{"compound": "CaTaN2", "space_group": "R-3m", "method": "r2SCAN", "ΔHf [eV/atom]": -1.4, "experiment": "formation enthalpy -643.7 kJ/mol (powder, high-temperature oxide melt drop solution calorimetry)"}